Computed values

- BaO3Zn2 (Immm): r2SCAN+rVV10 shear modulus 58 GPa, Young's modulus 152 GPa
- Ba2Sn (Pnma): r2SCAN+rVV10 shear modulus 12 GPa, Young's modulus 30 GPa
- AsNiTa2 (P2_1/m): DFT (r2SCAN) shear modulus 101 GPa, Young's modulus 264 GPa
- As8CuPt3 (R-3): r2SCAN+rVV10 shear modulus 76 GPa, Young's modulus 192 GPa
- MnNiO6Tb2 (P2_1/c): r2SCAN+U shear modulus 92 GPa, Young's modulus 239 GPa
- AgMgZr (P4/nmm): DFT (r2SCAN) shear modulus 42 GPa, Young's modulus 106 GPa
- SnGeSi2 (I-42d): r2SCAN+rVV10 shear modulus 51 GPa, Young's modulus 125 GPa
- CaCd2P2 (P-3m1): r2SCAN+rVV10 shear modulus 39 GPa, Young's modulus 98 GPa
- BNi3O5 (Pbam): DFT (r2SCAN) shear modulus 76 GPa, Young's modulus 204 GPa
- AlRuO4 (P21/c): DFT (r2SCAN) shear modulus 116 GPa, Young's modulus 300 GPa
- thallium calcium bromide (Cmcm): r2SCAN+rVV10 shear modulus 11 GPa, Young's modulus 29 GPa
- Al2B2Mn3 (Cmmm), no spin: DFT (r2SCAN) shear modulus 144 GPa, Young's modulus 355 GPa
- ClO2SbZn (P2_1/c): r2SCAN+rVV10 shear modulus 15 GPa, Young's modulus 37 GPa
- zinc metavanadate (P-1): r2SCAN+U shear modulus 51 GPa, Young's modulus 129 GPa
- Nd2PdSb4 (P-4m2): r2SCAN+rVV10 shear modulus 30 GPa, Young's modulus 80 GPa
- B4Co4Gd (P4_2/nmc): DFT (r2SCAN) shear modulus 114 GPa, Young's modulus 294 GPa
- BCu3Se4 (I-42m): DFT (r2SCAN) shear modulus 29 GPa, Young's modulus 78 GPa
- Th2OsGe (P21/m): r2SCAN+rVV10 shear modulus 34 GPa, Young's modulus 91 GPa
- Pt2Bi3Se (P-3m1): r2SCAN+rVV10 shear modulus 24 GPa, Young's modulus 64 GPa
- Si2Zr3 (P4/mbm): DFT (r2SCAN) shear modulus 94 GPa, Young's modulus 231 GPa
- hexagonal chromium disilicide: DFT (LDA) shear modulus 173 GPa, Young's modulus 411 GPa [experiment: shear modulus = 153.3 GPa (single crystal), Young's modulus = 347 GPa]
- LaCu (Pnma): r2SCAN+rVV10 shear modulus 14 GPa, Young's modulus 38 GPa
- O3TiTl2 (Pnma): DFT (r2SCAN) shear modulus 15 GPa, Young's modulus 37 GPa
- Ta3Ti2W (P-1): DFT (r2SCAN) shear modulus 68 GPa, Young's modulus 182 GPa